{"formula": "Fe4Mn", "sg": "Fmmm", "case": "(110) facet", "xc": "DFT (r2SCAN)", "surface energy σ [J/m2]": 2.27}
{"formula": "V4Mn3LaO12", "sg": "Im-3", "xc": "r2SCAN+U", "calculated lowest direct bandgap [eV]": 0.50}
{"formula": "Ag2CuSc4", "sg": "I4/mmm", "xc": "DFT (r2SCAN)", "compression modulus [GPa]": 82}
{"formula": "Ni5Fe7", "sg": "Cmmm", "case": "Zn interstitial", "xc": "DFT (r2SCAN)", "intercalation voltage for one added Zn atom [V]": -1.65, "relaxation volume of one Zn interstitial [Å3]": 20.7, "Δμ_tot of the cell upon incorporation of a single Zn atom [μ_B]": -0.28}
{"formula": "V2CP MAX phase", "sg": "P6_3/mmc", "case": "(10-10) facet", "xc": "RPBE", "RPBE adsorption energy of O [eV]": -0.04}
{"formula": "ZnCd3O4", "sg": "Pmn2_1", "xc": "hybrid DFT (HSE06)", "calculated lowest direct bandgap [eV]": 1.30, "calculated electronic band gap E_g with SOC included [eV]": 1.29, "experiment": "ZnCd3O4 (alloy, Fm-3m): optical gap 2.8 eV"}
{"formula": "Nb12Li7O24", "sg": "P-1", "xc": "DFT (r2SCAN)", "volumetric mass density [g/cm³]": 5.49, "energy above the lowest-energy combination of other phases [meV per atom]": 75, "atomisation energy per atom [eV per atom]": 6.23, "electronic density of states at the Fermi level N(E_F) [per eV per atom]": 0.14}
{"formula": "InMgSc3", "sg": "Cmcm", "xc": "DFT (r2SCAN)", "remark": "the magnetic order is undecided", "net magnetic moment μ [Bohr magnetons per atom]": 0.16}
{"formula": "Mo2Ti2C3", "sg": "R-3m", "case": "(10-17) facet", "xc": "DFT (r2SCAN)", "surface energy σ [J/m2]": 1.83}
{"formula": "BeSnSb2", "sg": "I-42d", "case": "(110) surface", "xc": "r2SCAN+rVV10", "E_vac − E_VBM [eV]": 4.73}
{"formula": "Zn4Mg6Ba", "sg": "P-6m2", "case": "(10-10) facet", "xc": "RPBE", "remark": "on the Ba side of (10−10), C next to Ba, H to Ba and Zn", "dissociative adsorption barrier of gas-phase CH4 (RPBE) [eV]": 1.43, "transition-state energy E_TS for dissociative adsorption of CH4 with the RPBE functional [eV]": 1.43}
{"formula": "Ca2BiVO6", "sg": "Cmc21", "xc": "an optimally tuned hybrid (PBE-based)", "tuned short-range exact-exchange admixture [%]": 22.3, "spread of the Wannier function used for tuning [Å²]": 1.09}
{"formula": "CrFeY2O6", "sg": "P2_1/c", "xc": "r2SCANh", "calculated lowest direct bandgap [eV]": 2.56, "calculated electronic band gap E_g with SOC included [eV]": 2.54, "volumetric mass density [g/cm³]": 5.75, "energy above the lowest-energy combination of other phases [meV per atom]": 7}
{"formula": "ZrP2O7", "sg": "Pnnm", "xc": "DD-r2SCANH with spin-orbit coupling", "E_g^dir − E_g (DD-r2SCANH) [eV]": 0.00}
{"formula": "BaTaO3", "sg": "Pm-3m", "case": "(100) surface", "xc": "DFT (r2SCAN)", "H2 adsorption energy ΔE_ads in the molecular state from r2SCAN [eV]": -0.23}
{"formula": "TiGeTe6", "sg": "C2/m", "case": "Ni interstitial", "xc": "the study of a defect (r2SCAN+rVV10, against HSE06's band edges)", "formation energy of the defect with the Fermi level at mid-gap, under growth conditions that favour it [eV]": 0.80, "formation energy of the interstitial with the Fermi level at midgap, referenced to the pure element [eV]": 0.14}